δ-WN, shear strain of +2.25% between the [0001] and [1-100] directions | HISS | density of states N(E) averaged over approximately EF ± 0.2 eV 0.419 states/eV per atom | average electron speed at the Fermi level 8.489 10⁵ m/s | elastic strain energy 2.260 meV per atom | shear stress component 3.231 GPa
ScCo3B2 (space group P6/mmm) | GAM | density of states N(E) averaged over approximately EF ± 0.4 eV 0.640 states/eV per atom | highest zone-center phonon frequency of the computed cell 770.1 cm⁻¹
BaWO3 (space group Pm-3m) | SCAN | atomic volume 13.2 Å³ per atom
rock-salt TiN (space group Fm-3m), -1% biaxial strain in the (111) plane | LAK | atomic volume 9.7 Å³ per atom; vs measured: unstrained TiN (Fm-3m): volume 9.51 Å³/atom (diffraction)
Ag2CuTaTe4 (space group P-42m) | PBEsol | θD from the mean sound velocity 155.3 K
ZrTaFe2 (space group P4/mmm) | PBEsol | bulk elastic modulus 199 GPa
Cs2PdI6 (space group Fm-3m) | PBEsol | atomic volume 38.8 Å³ per atom
CsScMnCl6 (space group P312) | PBEsol+DMFT | maximum PM-phase persistent d-shell moment 4.875 Bohr magnetons | largest instantaneous d-shell moment m_inst 4.887 Bohr magnetons
Ca3STe2 (space group I4/mmm) | HSE06 | calculated Eg (direct) 2.608 eV | hole conductivity effective mass (directional harmonic mean) 0.352 m_e
KrCl2 (space group P4_2/mnm) | vdW-DF3-opt2 | atomic volume 41.1 Å³ per atom
Y2C electride (space group R-3m), -1.6% (0001) biaxial strain | LDA | density of states N(E) averaged over approximately EF ± 0.2 eV 0.882 states/eV per atom | average electron speed at the Fermi level 2.542 10⁵ m/s | elastic strain energy 6.577 meV per atom | average in-plane stress (σxx + σyy)/2 (tensile > 0) -3.231 GPa
YAgSeS (space group P3m1), -0.5% (0001) biaxial strain | r²SCANh | calculated E_gap 2.69 eV
Zn4SeSPo2 (space group I-4), +1% uniaxial strain along [110] | r²SCAN+SOC | calculated E_gap 0.41 eV
CsTl2I3 (space group P-3m1) | LDA | calculated Eg (direct) 2.255 eV
Na3Br2Cl (space group Cmcm) | r2SCAN | heat of formation -1.93 eV atom⁻¹
Cs2BaCd2Se4 (space group C2/m), ε_[100] = +3.6%, uniaxial | PET-OMAD-S (machine-learned potential) | atomic volume 35.0 Å³ per atom
MgCdInBi (space group Pmmm), uniaxial strain ∥ [001]: -2.4%, transverse dimensions constant | HSE06 | calculated E_gap 0.00 eV
LiNbOsSn (space group F-43m) | SevenNet-l3i5+D3(BJ) (machine-learned potential) | heat of formation -0.32 eV atom⁻¹
La2RhAu (space group R3m) | PBEsol (remark: without LO-TO splitting) | highest phonon wavenumber at q = 0 (without LO–TO splitting) 141 cm⁻¹
IrGe (space group Pnma) | r2SCAN | density of states N(E) averaged over approximately EF ± 0.2 eV 0.516 states/eV per atom
MoGaSb (space group I4mm) | PET-OMAD-S (machine-learned potential) | heat of formation -0.07 eV atom⁻¹
Rb2GeF4Br2 (space group I4/mmm), +2.25% (100) biaxial strain | HSE06 | calculated E_gap 5.31 eV
CdP2 (space group P6_3/mmc) | r2SCAN | atomic volume 22.2 Å³ per atom; vs measured: CdP2 (Pna21): volume 23.07 Å³/atom (diffraction)
Al5P2AsSb2 (space group I-4m2) | r²SCAN+SOC | electron effective mass 0.34 m_e